Simulation summary

At the PET-OMAD-S (machine-learned potential) level, TlCdBiCl6 [P312] shows an enthalpy of formation of -1.06 eV per atom.
According to HSE06, perovskite SrFeO3 has a lowest optical phonon frequency at Γ (imaginary shown as negative) of 161.9 cm^-1.
According to r2SCAN, ordered Ba0.5Sr0.5Mg2 [F-43m] has a lattice constant a of 9.220 Å, a density of 2.731 g/cm³ and a mean nearest-neighbor separation of 3.446 Å.
According to CAM-B3LYP, RbLiZnTe2 [P3m1] has a theoretical Eg (direct) of 4.069 eV.
At the r2SCAN+D4 level, Ba5AsP7 [Cm] (remark: doubtful) shows a relative permittivity εr (electronic contribution, averaged over directions) of 8.564 and a long-wavelength index of refraction (isotropic average) of 2.926.
According to HSE06, Li3Tl [Fm-3m] has a D(E) averaged from about 0.2 eV below to about 0.2 eV above EF of 0.339 states/eV per atom and a Fermi-surface average of vF of 9.821 10⁵ m/s.
According to LDA, BaMgPdCd [R3m] has a lowest optical phonon frequency at Γ (imaginary shown as negative) of 70.82 cm^-1.
At the r2SCAN level, Cu3Sn [P63/mmc] (+3% biaxial strain in the (11-20) plane) shows a volume per atom of 14.4 Å3/atom. In the lab, unstrained Cu3Sn (Cmcm) shows a volume of 14.28 Å³/atom (293 K, diffraction).
At the HSEsol level, CrAu5 [Cmmm] shows a theoretical bandgap energy of 0.00 eV.
According to r2SCAN, Ta3AlB8 [P6/mmm] has an enthalpy of formation of -0.51 eV per atom.
According to PBEsol, HgZn2Se3 [Cc] has a hole effective mass mh* harmonically averaged over directions of 0.103 mₑ, an arithmetic mean of the Voigt and Reuss shear moduli of 23.03 GPa, a Young's modulus E in the Hill approximation of 61.26 GPa, a νH of 0.330, a longitudinal sound velocity vl (polycrystalline) of 3.743 km s⁻¹ and a S-wave velocity of the polycrystalline material of 1.885 km s⁻¹.
At the TM level, WPd2 [I4/mmm] shows an enthalpy of formation of 0.10 eV per atom.
According to HSE12s, Co3RuPd4Si4 [I-42m] (remark: doubtful: the cell isn't fully relaxed) has a volume per atom of 13.6 Å3/atom.
At the PET-OMat-S (machine-learned potential) level, Y3IrCu2Al3 [P-62m] (remark: without LO-TO splitting) shows an ω_max(Γ) of 303 cm^-1.
At the MACE-MPA-0 (machine-learned potential) level, Ti2HfSb [P4/mmm] shows a volume per atom of 19.4 Å3/atom.
According to PBEsol, Ta5Fe [P4/mmm] (+1.2% biaxial strain in the (100) plane) (remark: without LO-TO splitting) has an ω_max(Γ) of 225 cm^-1.
According to LDA, FePtPdNi5 [P4/mmm] has a magnetic moment per atom of 0.78 μB per atom.
According to PET-OMat-S+D3(BJ) (machine-learned potential), AsSeBr [P63mc] (remark: without LO-TO splitting) has an ω_max(Γ) of 264 cm^-1.
At the PBEsol level, AgAlSe2 [P-4m2] (remark: without LO-TO splitting) shows an ω_max(Γ) of 385 cm^-1.
At the PBEsol level, Ir3In [I4/mmm] shows an elastic stiffness constant C13 of 217.0 GPa, an elastic stiffness constant C33 of 416.4 GPa, an elastic stiffness constant C44 of 153.0 GPa, a free-carrier plasma energy averaged over all directions of 2.913 eV, a ħω_p,ab of 3.087 eV and a free-carrier plasma energy in the c direction of 2.532 eV.
At the MACE-MPA-0 (machine-learned potential) level, SrLaCo [Cmcm] shows a bulk modulus B0 of 11 GPa.
According to r2SCAN+SOC, HfTiZn [P4/nmm] has an enthalpy of formation of -0.19 eV per atom.
According to optB86b-vdW, In2GaTe3 [P-3m1] (remark: doubtful: it includes the strain energy of another functional's geometry) has an enthalpy of formation of -0.27 eV per atom.
According to r2SCAN, Mg3TiRh4 [P4/mmm] has a volume per atom of 14.6 Å3/atom.
At the PBEsol+SOC level, Ti3RuAg4 [P4/mmm] shows a D(E) averaged from about 0.2 eV below to about 0.2 eV above EF of 0.827 states/eV per atom, a largest atomic spin magnetic moment of 0.588 μ_B and a largest magnitude of the atomic orbital moment μL of 0.007 μ_B.
According to r2SCAN+D3(BJ)+SOC, ZrNb2C2 [R-3m] (on the lattice of TaNb2C2) has a D(E) averaged from about 0.2 eV below to about 0.2 eV above EF of 0.238 states/eV per atom.
According to PET-OMat-S (machine-learned potential), CaPtPb2O6 [Cmmm] has a volume per atom of 14.8 Å3/atom.
According to vdW-DF, ordered CoIrSb2Te0.5Se1.5 [P1] (remark: doubtful) has a hole effective mass mh* harmonically averaged over directions of 0.379 mₑ.
According to LDA, BaBiAsB2O7 [R3] has an electron effective mass m* of 0.71 mₑ.
According to TM, MnFe2Co3 [P4/mmm] (+1.2% biaxial strain in the (110) plane) has a magnetic moment per atom of 2.32 μB per atom.
At the PBEsol+DMFT level, WMoRuPt [Pmmm] shows a largest persistent d-electron local moment in the paramagnet of 0.074 μ_B, a maximum equal-time d-shell moment of 1.752 μ_B and a m*/m_band of 1.090.
According to PBEsol, Zn6S3Se2Te [P31m] has a lowest optical phonon frequency at Γ (imaginary shown as negative) of 56.16 cm^-1.